DFT results

ZrSnS₃Se (Pmn2₁, #31) by r2SCAN+D3(BJ)-ATM => m_e* 0.50 m_e
NaInSe₂ (R3̄m, #166), (112̄0) surface, thickness t = 4.0 Å by LAK => E_vac − E_CBM 3.11 eV
Fe₁₃Si₂ (P1̄, #2), substitutional Pb impurity at the Si site, 1 in every 4 substituted by r2SCAN => density of states N(E) averaged over approximately E_F ± 0.4 eV 0.566 states/eV per atom, spin polarization near the Fermi level -36.14 %, cell spin magnetic moment 66.29 μ_B, largest single-site spin moment (m_max) 2.811 μ_B
Mn₂₈Co (I4̄3m, #217) by r2SCAN (remark: doubtful) => density of states N(E) averaged over approximately E_F ± 0.4 eV 0.816 states/eV per atom, spin polarization near the Fermi level 3.52 %, largest single-site spin moment (m_max) 3.883 μ_B
Ba₄Cu₂Au (C2/m, #12) by PBEsol => formation energy -0.13 eV atom⁻¹
Pd₃Au₄ (Immm, #71) by r2SCAN => density of states N(E) averaged over approximately E_F ± 0.2 eV 0.439 states/eV per atom
Nb₅W₄Mo (P4/mmm, #123) by PBEsol => density of states N(E) averaged over approximately E_F ± 0.2 eV 0.636 states/eV per atom
LiAlCu₆ (P4/mmm, #123) by r2SCAN => computed band gap 0.00 eV
Mo2W6Cr (Immm) by PET-OMat-S (machine-learned potential) => G_VRH 130.4 GPa, modulus of elasticity (Hill average) 338.1 GPa, frequency of the highest optical mode at Γ in the computed cell 264.6 cm^-1, excess enthalpy over a mechanical mixture of I4/mmm Mo₈Cr and I4/mmm W₈Cr -8.295 meV per atom, Poisson's ratio (Hill) 0.296, speed of sound (longitudinal, polycrystalline) 5.320 km s⁻¹
Hf₂MnFeIr₂Al₂ (P4̄m2, #115), substitutional Co impurity at the Ir site (site 1 of 2), 1 in every 8 substituted by PBEsol => density of states N(E) averaged over approximately E_F ± 0.4 eV 0.690 states/eV per atom, spin polarization near the Fermi level -49.17 %, cell spin magnetic moment 3.754 μ_B, largest single-site spin moment (m_max) 0.976 μ_B
Ca₄LaY₃Te₈ (R3̄m, #166), substitutional Br impurity at the Te site (next to 3 Ca, 1 La and 2 Y), 1 in every 16 substituted by PBEsol => density of states N(E) averaged over approximately E_F ± 0.4 eV 0.454 states/eV per atom
Ti₄Co₃ (P6₃/m, #176), (0001) surface, thickness t = 8.4 Å by r2SCAN => mean nearest-neighbour distance 2.341 Å, extent of the slab's atomic coordinates along the surface normal 6.708 Å, shortest nearest-neighbor distance 2.310 Å
LuH₂Br (R3̄m, #166) by rVV10 => second-order elastic constant C13 10.63 GPa, second-order elastic constant C33 52.94 GPa, second-order elastic constant C44 9.80 GPa, Poisson's ratio (Hill) 0.263
Te2O3ClF (P1) by rev-vdW-DF2 (remark: doubtful: the cell and its end members may not have kept one structure) => excess enthalpy over a mechanical mixture of P1̄ Te₂O₃F₂ and P1̄ Te₂O₃Cl₂ 13.91 meV per atom
NbNi₅ (F4̄3m, #216) by PBEsol => bulk elastic modulus 238 GPa
Sn₃SeTe₂ (P3̄m1, #164), substitutional S impurity at the Se site, 1 in every 4 substituted by LDA (remark: doubtful: it includes the strain energy of another functional's geometry) => substitution energy 0.14 eV
Hf5Ti2C7 (P-1), neutral Hf vacancy (site 3 of 3), 42-atom cell by LDA => density of states N(E) averaged over approximately E_F ± 0.4 eV 0.256 states/eV per atom
Zr₃NbCu₂ (P4/mmm, #123), neutral Cu-site vacancy, 24-site supercell, all Δμ = 0 relative to the elemental phases by r2SCAN+SOC => defect formation enthalpy ΔH_f 1.27 eV
SrScAgTe₂Se (Cmc2₁, #36) by HSE06 (remark: doubtful: it includes the strain energy of another functional's geometry) => excess enthalpy over a mechanical mixture of Cmcm SrScAgTe₃ and Cmcm SrScAgSe₃ 15.25 meV per atom
Ti₂PtAgAl₂ (P6̄m2, #187), (112̄0) surface, thickness t = 8.8 Å by r2SCAN => E_surf 1.74 J/m^2
CdZn₃O₄ (Pmn2₁, #31), substitutional S impurity at the O site (site 1 of 3), 1 in every 16 substituted by MS-B86bl => computed largest energy gap near the Fermi level 0.628 eV, computed E_gap (HOMO-LUMO) 0.628 eV [measured: CdZn3O4 (alloy, P63mc): band gap = 2.46 eV (film, near-band-edge luminescence)]
β-cobalt aluminide by r2SCAN => Poisson's ratio (Hill) 0.216, speed of sound (longitudinal, polycrystalline) 7.796 km s⁻¹, S-wave velocity of the polycrystalline material 4.693 km s⁻¹, Debye temperature from elastic constants 690.1 K [measured: Debye temperature = 630 K (calorimetric, adiabatic low-temperature calorimetry)]
MnVCrWO₈ (Cmm2, #35) by r2SCAN => density 6.260 g/cm^3, mean nearest-neighbour distance 1.899 Å, mean nearest-neighbour (NN) distance of chromium for a coordination number of 6 1.973 Å, mean nearest-neighbour (NN) distance of vanadium for a coordination number of 6 1.928 Å
Ge₂SeTe (R3m, #160) by MGGAC => m_e* 0.23 m_e